Calculated properties

* alpha-germanium(II) selenide, 2D sheet, 3-layer-thick film: rev-vdW-DF2 ionization energy 4.71 eV; vs experiment: GeSe (orthorhombic layered, Pnma): ionisation energy 5.48 eV (XPS)
* C14 Laves phase Co2Ta (10-10), 12.4-Å-thick slab: DFT (PBE) N(E) within ~0.2 eV of EF 1.416 states/eV per atom, spin polarisation in the vicinity of the Fermi level -1.48 %, maximum spin magnetic moment on a single atom 0.814 Bohr magnetons